- rhombohedral CdAl2Se4 (cadmium aluminum selenide) (R-3m): HSE06 calculated direct band gap 1.48 eV [observed: CdAl2Se4 (I-4): band gap 3.08 eV (13 K, optical energy gap)]
- tetradymite Bi2Te2S: PBE net magnetic moment μ 0.00 Bohr magnetons per atom
- MnCo2P (I-4): r2SCAN net magnetic moment μ 1.32 Bohr magnetons per atom
- trigonal LiBe2PCl2 (P-3m1): r²SCAN+rVV10 formation energy from the elements -1.21 eV atom⁻¹
- Li4PbSb2 (R-3m): HSE06 calculated electronic band gap 1.02 eV
- CeMo2Si2C (P4/mmm): r2SCAN calculated electronic band gap 0.00 eV [observed: band gap 0 eV (a metal, no gap)]
- orthorhombic Pb2SnF6 (Imm2): PBE crystallographic density D_x 6.66 g/cc, energy above the convex hull of competing phases 26 meV per atom, atomization energy per atom 4.09 eV atom⁻¹
- hexagonal UNpWB6 (P6mm): r2SCAN maximum on-site magnetic moment 2.46 μB, μ_0M 0.00 T, magnitude of the spin polarization at the Fermi level 0.0 %, energy change from FM to the most stable non-FM ordering -8 meV per magnetic atom
- orthorhombic Mn3SiO8 (Cmmm): r2SCAN B_0 267 GPa
- monoclinic Fe3CrO6 (Pc), transition: Néel: r²SCAN+U linear response, Monte Carlo linear-response Néel temperature T_N 644 K
- M'-lutetium tantalate: r²SCAN+U formation energy from the elements -3.62 eV atom⁻¹
- tetragonal RbCoF4 (P4/mmm): r²SCAN+U mean atomic volume 15.7 A^3/atom
- hexagonal Sr4OCl6 (strontium oxychloride) (P63mc): DD-r²SCANH with spin-orbit coupling energy by which the lowest direct gap exceeds the band gap with the DD-r2SCANH functional 0.09 eV
- orthorhombic La2ZnNiO5 (Ima2): r²SCAN+U energy above the convex hull of competing phases 21 meV per atom
- triclinic Li8Mn2Pt3RuO16 (P1): r²SCAN+U crystallographic density D_x 6.16 g/cc, energy above the convex hull of competing phases 63 meV per atom
- monoclinic FeO (iron(II) oxide) (C2/c): r²SCAN+U crystallographic density D_x 5.79 g/cc [observed: FeO (wustite, Fm-3m): density 5.956 g/cm³ (X-ray density from cell volume, diffraction)]
- rhombohedral AgCuF6 (R-3): r²SCAN+rVV10 maximum on-site magnetic moment 1.23 μB, μ_0M 0.51 T
- orthorhombic Lu3O4Br (Cmcm): PBE formation energy from the elements -3.19 eV atom⁻¹
- Th4Sb3 (I-43d): r²SCAN+rVV10 formation energy from the elements -0.89 eV atom⁻¹
- hexagonal TiMoN2 (P-6m2): a learned potential, which relaxed it where DFT didn't volume after relaxation with a machine-learning potential only 9.70 A^3/atom, energy of formation from structural optimisation using only a machine-learning force field -1.044 eV atom⁻¹, energy relative to competing phases after MLIP-only relaxation 78 meV per atom
- tetragonal Sr3CoFeO7 (I4mm), share: 15: HSE06 with 15% exact exchange HSE06 band gap with 15% exact exchange 0.00 eV
- tetragonal LiZnPS4 (lithium zinc thiophosphate) (P-42c): r²SCAN+rVV10 energy above the convex hull of competing phases 9 meV per atom
- Mg2TiO3(TeO3) (R-3): r²SCAN+rVV10 formation energy from the elements -2.61 eV atom⁻¹
- monoclinic Li10Zn7Pb3 (C2): r2SCAN crystallographic density D_x 5.83 g/cc, energy above the convex hull of competing phases 16 meV per atom, atomization energy per atom 2.00 eV atom⁻¹, Fermi-level density of states 0.20 per eV per atom
- cubic NiAcO3 (Pm-3m): r²SCAN+U crystallographic density D_x 9.30 g/cc, energy above the convex hull of competing phases -76 meV per atom, Fermi-level density of states 0.12 per eV per atom
- hexagonal Zr6SiSb2 (P-62m), pH: 7: a Pourbaix diagram (r²SCAN, with tabulated energies of ions and oxides) Pourbaix decomposition energy at pH 7 and 0 V 3.58 eV atom⁻¹, fraction of non-O, non-H atoms dissolved or released as gas at pH 7 and 0 V 0.0 %, volume of O-bearing solid corrosion products normalized to the volume of material consumed (pH 7, 0 V) 1.2
- RbBaFe4P4 (Cmmm): r2SCAN mean atomic volume 19.6 A^3/atom
- triclinic Pd3BrCl5 (P-1): r²SCAN+rVV10 formation energy from the elements -0.64 eV atom⁻¹
- rhombohedral LaCrF6 (R-3m): r²SCAN+U crystallographic density D_x 5.20 g/cc, energy above the convex hull of competing phases 53 meV per atom
- tetragonal KCrF2 (I4/mcm): r²SCAN+U maximum on-site magnetic moment 3.29 μB, μ_0M 0.00 T, energy change from FM to the most stable non-FM ordering -146 meV per magnetic atom
- hexagonal KVCl3 (P63/mmc): r²SCAN+U+rVV10 maximum on-site magnetic moment 2.42 μB, μ_0M 0.00 T, energy change from FM to the most stable non-FM ordering -130 meV per magnetic atom
- triclinic Cr2O4(OH)·H2O (P1): r2SCAN maximum on-site magnetic moment 2.20 μB, μ_0M 0.00 T, energy change from FM to the most stable non-FM ordering -13 meV per magnetic atom